First-principles data

[r2SCAN+U] PdNiFrF5 (Imma, No. 74): magnetic moment = 0.00 μB per atom
[r2SCAN] C14 Fe2Sc: magnetic moment = 1.14 μB per atom; vs measured: net moment = 0.773 μB/atom (at 4 K, from magnetisation isotherms, on a powder)
[r2SCAN+U] Na3Fe(BO3)(PO4) (P21/m): magnetic moment = 0.00 μB per atom
[r2SCAN] V2KTeO8 (C2/m, No. 12): magnetic moment = 0.00 μB per atom
[r2SCAN] Mn2La5B6 (R-3m, No. 166): magnetic moment = 0.00 μB per atom
[r2SCAN] AgCu2TiS4 (I-42m): magnetic moment = 0.10 μB per atom
[r2SCAN+U] W2NiMgO8 (P1, No. 1): magnetic moment = 0.00 μB per atom
[r2SCAN+U] CuCoV2O7 (P1): magnetic moment = 0.18 μB per atom
[r2SCAN] SnVTi (I4/mmm, No. 139): magnetic moment = 0.00 μB per atom
[r2SCAN+rVV10] U3AgCs2S8 (Cm, No. 8): magnetic moment = 0.36 μB per atom
[r2SCAN+U] VB4O7 (Cmcm): magnetic moment = 0.00 μB per atom
[r2SCAN] RuEu6O12 (R-3, No. 148): magnetic moment = 2.00 μB per atom
[r2SCAN] RuFeV3 (C2/m, No. 12): magnetic moment = 0.35 μB per atom
[r2SCAN+rVV10] CsCdRuCl6 (C2): magnetic moment = 0.11 μB per atom
[r2SCAN] CoY2S (Cmcm, No. 63): magnetic moment = 0.00 μB per atom
[r2SCAN] Fe2Ni5Al (I4/mmm): magnetic moment = 0.99 μB per atom
[r2SCAN+rVV10] Rb2Li2US4 (C2/m): magnetic moment = 0.00 μB per atom
[r2SCAN] Co3RuIr3 (P63/m): magnetic moment = 0.00 μB per atom
[r2SCAN] CrTaB (Pnma, No. 62): magnetic moment = 0.00 μB per atom
[r2SCAN+U] VGa2ZnO6 (C2/c, No. 15): magnetic moment = 0.10 μB per atom
[r2SCAN] Zr2MnK3S6 (C2/m, No. 12): magnetic moment = 0.00 μB per atom
[r2SCAN] Fe3Sn (Pmmn): magnetic moment = 2.01 μB per atom; vs measured: Fe3Sn (P63/mmc): saturation moment per atom = 1.7 μB (single crystal, 2 K, SQUID magnetometry)
[r2SCAN+U] Ca2NiPtO6 (P21/c): magnetic moment = 0.00 μB per atom
[r2SCAN] Sc2Co3Ni (P63/mmc): magnetic moment = 0.57 μB per atom